Computed values

compound & symmetry & case & measured & theory & remark & result \\
\hline
CrB-type CaSi & - & at a pressure of 6 GPa & CaSi (Cmcm): highest zone-centre phonon 355.9 cm⁻¹ (film, micro-Raman at room temperature) & PBEsol & without LO-TO splitting & highest optical phonon frequency at Γ 424 cm⁻¹ \\
AlScN$_{2}$ & R$\bar{3}$m, No. 166 & +1% biaxial (10$\bar{1}$0) strain at constant perpendicular cell length & - & PBEsol & - & theoretical band-gap energy 0.75 eV \\
rock-salt YBi & Fm-3m & - & - & CHGNet 0.3.0 (machine-learned potential) & - & compression modulus 47 GPa \\
YNi$_{2}$ & Fd$\bar{3}$m, No. 227 & - & - & LDA & - & compression modulus 146 GPa \\
GeTiO$_{4}$ & F$\bar{4}$3m, No. 216 & lattice fixed to that of GeSiO$_{4}$ & - & HSE06 & - & theoretical direct gap E$_{g}$,dir 7.016 eV \\
BiAg$_{3}$ & Pm$\bar{3}$m, No. 221 & - & - & PBE & - & formation energy per atom 0.06 eV per atom \\
KNaH2Te2 & Pm & - & - & PBEsol & doubtful: it includes the strain energy of another functional's geometry & formation energy per atom -0.40 eV per atom \\
Ge$_{2}$SiN$_{4}$ & Cc, No. 9 & biaxial ε$_{∥}$ = +1.5%, (001) plane & - & PBEsol & doubtful & total energy per atom referenced to zero strain 6.579 meV/atom \\
Ge$_{4}$S$_{5}$Se$_{3}$ & P1, No. 1 & at a pressure of 4 GPa & - & PBE+D3(BJ) & - & atomic volume 18.7 Å³ per atom \\
SnGeSi$_{2}$O$_{8}$ & Cmm2, No. 35 & biaxial ε$_{∥}$ = -2%, (001) plane & - & PBE & - & CBM effective mass 0.29 mₑ \\
NiPt$_{2}$CoGe$_{4}$ & Pm, No. 6 & - & - & PBEsol & - & D(E) averaged from about 0.2 eV below to about 0.2 eV above E$_{F}$ 0.360 states/eV per atom \\
WTiN & Cmmm, No. 65 & - & - & PBE & - & mass density 10.99 g/cm3; average nearest-neighbour interatomic distance 2.028 Å; cell parameter a 6.976 Å; cell parameter along the b axis 7.206 Å; lattice parameter c 2.953 Å; mean W-site bond distance (CN = 3) 2.114 Å \\
AlLaSi & I4$_{1}$md, No. 109 & - & - & PET-OMat-S (machine-learned potential) & - & lowest optical phonon frequency at Γ (imaginary shown as negative) 103.7 cm⁻¹ \\
La$_{2}$Na$_{2}$Si$_{3}$O$_{10}$ & I4/mmm, No. 139 & - & - & PBEsol & - & atomic volume 10.7 Å³ per atom \\
ZrTaCSi & P4/mmm & - & - & MACE-MPA-0 (machine-learned potential) & - & formation energy per atom -0.24 eV per atom \\
AsSbS3 & - & sheet & - & HSE03 & - & theoretical band-gap energy 1.18 eV \\
Bi$_{2}$Mg$_{2}$Sr & P$\bar{3}$m1, No. 164 & - & - & PET-OMat-S (machine-learned potential) & - & compression modulus 31 GPa \\
Ta$_{2}$O$_{5}$ & Cmmm, No. 65 & +2% strain along the [010] axis, no transverse cell relaxation & unstrained Ta2O5 (Amm2): band gap 4.0 eV (powder, diffuse reflectance) & HSE06@PBE & - & theoretical direct gap E$_{g}$,dir 4.577 eV \\
In$_{3}$Au$_{3}$Hf$_{2}$ & Amm2, No. 38 & - & - & PBE & - & D(E) averaged from about 0.2 eV below to about 0.2 eV above E$_{F}$ 0.487 states/eV per atom \\
Rb2Pd3Se4 & Fddd & - & - & HSE06 & - & theoretical direct gap E$_{g}$,dir 1.857 eV \\
Tl$_{2}$Cs$_{2}$I$_{3}$Cl$_{3}$ & R3m, No. 160 & biaxial ε$_{∥}$ = +1%, (0001) plane & - & SevenNet-l3i5 (machine-learned potential) & - & atomic volume 43.6 Å³ per atom \\
CdSe & Cmcm, No. 63 & - & CdSe (P63mc): volume 28.05 Å³/atom (diffraction) & LDA & - & atomic volume 23.7 Å³ per atom \\
Bi$_{3}$SbS$_{3}$Te$_{3}$ & R3m, No. 160 & +1% [1$\bar{1}$00] uniaxial strain & - & LDA & - & atomic volume 28.3 Å³ per atom \\
AlIn$_{5}$As$_{6}$ & P$\bar{4}$m2, No. 115 & at a pressure of 6 GPa & - & HSE06@PBE & - & theoretical direct gap E$_{g}$,dir 1.070 eV \\
PbSbS$_{2}$Br & C2/m, No. 12 & +1% [100] uniaxial strain & - & PBEsol & - & distance from Pb to its farthest first-shell neighbor 2.979 Å; avg. transverse strain ε$_{T}$ -0.304 % \\
cubic SrTiO3 & Pm-3m & -4.5% biaxial strain in the (001) plane & unstrained SrTiO3 (Pm-3m): volume 11.91 Å³/atom (diffraction) & WC & - & atomic volume 11.1 Å³ per atom \\
Y2HfTiO7 & Cm & - & - & r2SCAN & - & atomic volume 12.6 Å³ per atom \\
Sn$_{2}$NiLi & P$\bar{3}$m1, No. 164 & - & - & PBEsol & - & lowest optical phonon frequency at Γ (imaginary shown as negative) 116.6 cm⁻¹ \\
In₂GaAlP₄ & R3m, no. 160 & - & - & LDA & - & reciprocal of the direction-averaged inverse hole effective mass 0.208 mₑ \\
SnCd$_{2}$GeO$_{6}$ & R3, No. 146 & - & - & PBE & - & formation energy per atom -1.42 eV per atom \\
MgCd$_{4}$Se$_{2}$Te$_{3}$ & Imm2, No. 44 & - & - & PET-OMAD-S (machine-learned potential) & - & atomic volume 31.5 Å³ per atom \\
TiZr$_{3}$S$_{4}$Se$_{4}$ & P3m1, No. 156 & - & - & PBE+D3(BJ) & doubtful: the k-mesh, or the interpolation on it, may be too coarse & lowest optical phonon frequency at Γ (imaginary shown as negative) -51.80 cm⁻¹ \\